* NbIr₇ [Fm3̄m]: OFR2 calculated band gap 0.00 eV
* KIrS₂ [P3̄m1]: GGA-PBEsol calculated band gap 1.20 eV
* Ba₃Se₂Te [P3̄m1]: DFT-LDA calculated band gap 1.42 eV
* YTi₂Al₆ [P6/mmm], fixed YSc₂Al₆ cell: GGA-PBEsol calculated band gap 0.00 eV
* 3R-MoS2 [R3m], -1.6% biaxial strain in the (0001) plane: B1WC calculated band gap 1.71 eV
* AgZnInS₃ [Cm]: HSE calculated band gap 1.56 eV
* Mg₃Zn₄S₅Se₂ [R3m]: rev-vdW-DF2 calculated band gap 1.68 eV
* CsKPdGe₂ [P6̄m2], -1% biaxial strain parallel to (101̄0): SCAN calculated band gap 0.49 eV
* In₃Al₅P₆Sb₂ [R3m]: GGA-PBEsol calculated band gap 0.00 eV
* Zn₅NiO₆ [C2/m]: evGW0@r²SCAN calculated band gap 2.67 eV
* ordered Al₀.₅Ga₀.₅N [P4̄m2], superlattice with 4/4 periodicity: HSE calculated band gap 3.78 eV
* ScInAl2N4 [P-4m2], +2.4% biaxial strain in the (001) plane: SCAN calculated band gap 2.35 eV
* WP2 [Cmc21], -2% biaxial strain in the (001) plane: r²SCAN+SOC calculated band gap 0.00 eV; vs lab value: unstrained WP2 (Cmc21): band gap = 0 eV (a metal, no gap)
* Na₂ScSbSe₄ [P2/m]: revTPSS calculated band gap 1.34 eV
* Ti₂SiO₆ [C2]: DD-PBE0 calculated band gap 6.70 eV
* cubic SrF2 [Fm-3m], +1.5% shear strain between [001] and [110]: DD-RSH-CAM calculated band gap 12.90 eV